Computed values

* Sc6GaN7 (Immm), +0.5% biaxial strain in the (001) plane: PBEsol longest Ga–X distance (X = first-shell neighbor) 2.244 Å, lattice strain perpendicular to the (001) planes -0.237 %
* Mn3NPt (R-3m, no. 166), at p = 16 GPa: LDA near-Fermi-level density of states (DOS, window half-width ≈ 0.4 eV) 1.212 states/eV per atom, largest single-site spin moment (m_max) 0.001 Bohr magnetons
* TaNb2CN2 (Imm2): SCAN near-Fermi-level density of states (DOS, window half-width ≈ 0.2 eV) 0.263 states/eV per atom
* Ba3CdO9Ta2 (P-3m1, no. 164): LDA computed energy band gap 3.43 eV
* ClMn2P (P3m1, no. 156), opposite spins on successive (11-20) layers: RPBE+U (remark: doubtful: it includes the strain energy of another functional's geometry) energy relative to the FM-initialized state 421.6 meV per Mn atom
* monoclinic BaBiO3 (C2/m, no. 12): r2SCAN (remark: doubtful: the gap is so narrow that the bands may be crossed or inverted) computed minimum direct band gap 0.969 eV
* BrNSr2 (R-3m, no. 166): rSCAN computed minimum direct band gap 2.292 eV
* MnPd2Sb (P4/mmm, no. 123), ordered, space group P4/mmm, 33% unlike pairs: PBE volume 17.2 Å³/atom [observed: MnPd2Sb (Fm-3m): volume = 16.57 Å³/atom (diffraction)]
* cubic AsB, [110]–[001] shear strain: +1.12%: GFN1-xTB (tight binding) (remark: doubtful) electron effective mass m* 0.35 m_e
* GeSb2Te4, sheet: r2SCAN ionization energy 5.03 eV
* Lu2Fe9Ni3Sb7 (P-6): PBE largest single-site spin moment (m_max) 2.640 Bohr magnetons
* GeSn (P3m1, no. 156): GFN1-xTB (tight binding) volume 28.8 Å³/atom
* In2Pt (Fm-3m, no. 225), under biaxial strain of -1% in the (001) plane: PBEsol volume 21.4 Å³/atom [observed: unstrained In2Pt (Fm-3m): volume = 21.48 Å³/atom (diffraction)]
* Ag3Co (Pmm2, no. 25), +3% strain along the [100] axis, no transverse cell relaxation: PBEsol average distance from each atom to its closest neighbor 2.776 Å, minimum distance from Co to its nearest neighbors 2.793 Å, longest Co–X distance (X = first-shell neighbor) 2.825 Å
* PbZrO3 (Amm2), +0.8% biaxial strain in the (010) plane: HSE06@PBE computed energy band gap 3.73 eV
* CdIn2Se4 (P-42m, no. 111): HSE06@PBE computed energy band gap 1.70 eV [observed: band gap = 1.55 eV (photocurrent spectral response in a photoelectrochemical cell)]